crystal & space group & case & functional & result & expt. \\
\hline
FeCr2Se4 & C2/m & - & DFT-r2SCAN & electron effective mass 10.90 electron masses & - \\
CaAl2Si2O8 & P21 & - & DFT-r2SCAN & formation energy -3.24 eV per atom & CaAl2Si2O8 (hexagonal anorthite): formation enthalpy = -4202 kJ/mol (298 K) \\
CaMgS$_2$ (calcium magnesium sulfide) & R$\bar{3}$m, No. 166 & no spin & DFT-r2SCAN & calculated least direct gap 4.20 eV & - \\
Bi5F & I-4m2 & - & r²SCAN+rVV10 & width of the hyperbolic range of photon energy 0.37 eV; chroma C* 2; lightness L* 97; redness a* -1; yellowness b* -1; least plasma energy over polarisations 2.30 eV & - \\
Na$_2$MgGeS$_4$ & Pc, No. 7 & - & r²SCAN+rVV10 & formation energy -1.15 eV per atom & - \\
TlI$_2$ (thallium iodide) & P$\bar{1}$, No. 2 & - & r²SCAN+rVV10 & lowest optical vibration at Γ 18 cm⁻¹; highest vibration at Γ, with the longitudinal shift 154 cm⁻¹ & - \\
Sc$_2$GeB$_2$ & P$\bar{6}$m2, No. 187 & - & isotropic Eliashberg theory in PBEsol & superconducting temperature by isotropic Eliashberg theory 4.1 K & - \\
Li$_2$NbN$_2$ (lithium niobium nitride) & P6$_3$/mmc, No. 194 & - & DFT-r2SCAN & formation energy -0.98 eV per atom & - \\
K2Ti3O7 & Aem2 & - & r²SCAN+rVV10 & density 2.25 g/cm³; energy above competing phases 144 meV/atom; cohesive energy 5.99 eV/atom & - \\
MgThO$_3$ (magnesium thorium oxide) & Pnma, No. 62 & - & DFT-HSE06 & calculated least direct gap 6.60 eV & - \\
In$_3$AsSe$_3$ & R3m, No. 160 & - & HSE06+D3 & calculated least direct gap 0.96 eV; density 5.84 g/cm³; energy above competing phases 20 meV/atom & - \\
LaIrSiH$_2$ & P6$_3$/mmc, No. 194 & element: H & PET-MAD, harmonic (on a structure that the potential relaxed and DFT didn't) & lowest optical phonon at Γ (negative if imaginary) by a learned potential 70 cm⁻¹; highest phonon at Γ without the LO shift by a learned potential 1826 cm⁻¹; lowest phonon among the waves that double the cell (negative if imaginary) by a learned potential 40 cm⁻¹; most imaginary phonon (negative, or 0 if there is none) by a learned potential 0 cm⁻¹; top of the phonon spectrum by a learned potential 1829 cm⁻¹; mean phonon frequency by a learned potential 523 cm⁻¹ & - \\
SrCaTl6 & P4/mmm & - & a learned potential, at 300 K with vibrations, on a structure that the potential relaxed and DFT didn't & volume at 300 K with vibrations by a learned potential 28.46 Å³ per atom & - \\
Cs$_2$PoSeS & Imm2, No. 44 & - & DFT-PBEsol & magnetic moment 0.00 μB per atom & - \\
layered perovskite Sm$_2$Ti$_2$O$_7$ & - & - & DFT-r2SCAN & largest longitudinal piezoelectric stress coefficient 1.89 C/m²; largest longitudinal piezoelectric strain coefficient 7.3 pC/N; largest longitudinal piezoelectric voltage coefficient 24.9 mV m/N; largest piezoelectric shear coefficient 7.3 pC/N; hydrostatic piezoelectric coefficient 6.2 pC/N; largest coupling of a longitudinal thickness vibration 4.2 % & - \\
LiSnSb$_2$ (lithium tin antimonide) & R$\bar{3}$m, No. 166 & - & DFT-r2SCAN & density 6.07 g/cm³; cohesive energy 2.55 eV/atom; states at Fermi level 0.458 per eV per atom & - \\
tetragonal PbTiO$_3$ & P4mm, No. 99 & - & a calculation of effective masses (r²SCAN on HSE06's structure, without spin-orbit coupling) & mean hole mass in r2SCAN 0.61 mₑ; density-of-states mass of the electrons 3.34 mₑ; electron mass in the lightest direction 0.75 mₑ; electrons' distance to the next band at their edge 0.88 eV; density-of-states mass of the holes 1.01 mₑ; hole mass in the lightest direction 0.51 mₑ & - \\
RbAuC$_4$ (rubidium gold carbide) & Pmma, No. 51 & - & r²SCAN+rVV10, for the best-conducting or the mean polarisation & photon energy at which transitions between bands give an ε2 of 1 for the best-conducting or the mean polarisation 0.74 eV; energy of the lowest plasmon for the best-conducting or the mean polarisation 0.82 eV & - \\
PrPd2Hg4Tl3 & I-4m2 & - & r²SCAN+rVV10 & density 12.29 g/cm³; energy above competing phases 41 meV/atom; states at Fermi level 0.37 per eV per atom & - \\
NaGaH$_4$ (sodium gallium hydride) & Cmcm, No. 63 & - & DFT-r2SCAN & density 2.06 g/cm³; energy above competing phases -17 meV/atom; cohesive energy 2.37 eV/atom & - \\
CaMg$_5$P$_4$ (calcium magnesium phosphide) & P$\bar{3}$m1, No. 164 & - & DD-RSH-CAM & calculated band gap 2.15 eV & - \\
LiPb2Br5 & C2/c & - & r²SCAN+rVV10 & lowest optical vibration at Γ 31 cm⁻¹; highest vibration at Γ, with the longitudinal shift 272 cm⁻¹; mean frequency of the polar vibrations 44 cm⁻¹ & - \\
ReTc$_2$C (rhenium technetium carbide) & P$\bar{6}$m2, No. 187 & - & DFT-r2SCAN & volume 12.1 Å³ per atom & - \\
CaTiO$_3$ (calcium titanium oxide) & R3c, No. 161 & - & DFT-HSE06 & calculated band gap 4.38 eV & CaTiO3 (Pnma): band gap = 3.51 eV (powder, 295 K, UV-vis) \\
LiSi6S & R-3m & - & HSE06 with spin-orbit coupling where it matters & electron effective mass 0.36 electron masses & - \\
intermetallic CaPd$_2$Tl & Fm$\bar{3}$m, No. 225 & - & DFT-r2SCAN & formation energy -0.53 eV per atom & - \\
Ba$_2$Ga$_2$I (barium gallium iodide) & P6$_3$/mmc, No. 194 & - & r²SCAN+rVV10 & volume 33.9 Å³ per atom & - \\
C40 VSi2 & P6222 & - & DFT-r2SCAN & share of sunlight that a flat surface absorbs 51 %; plasmonic quality −ε1/ε2 at 633 nm 0.00; reflectance at 633 nm 51 %; contrast of the reflectance between polarisations at 633 nm 6 points; ratio of the second-greatest to the greatest of the three principal plasma energies 0.67 & - \\
Li2ThN2 & P-3m1 & temperature: 300, carriers: holes, doping: 19 & r²SCAN's bands with HSE06's correction to the gap (with spin-orbit coupling) & calculated band gap with spin-orbit coupling 3.19 eV & - \\
CsRb(BF4)F & P3m1 & - & DFT-PBEsol & formation energy -2.91 eV per atom & - \\
Zn$_2$PI & I$\bar{4}$2d, No. 122 & - & r²SCAN+rVV10 & volume 25.2 Å³ per atom & - \\
LiPd$_2$Te (lithium palladium telluride) & Fm$\bar{3}$m, No. 225 & - & DFT-r2SCAN & volume 16.4 Å³ per atom & - \\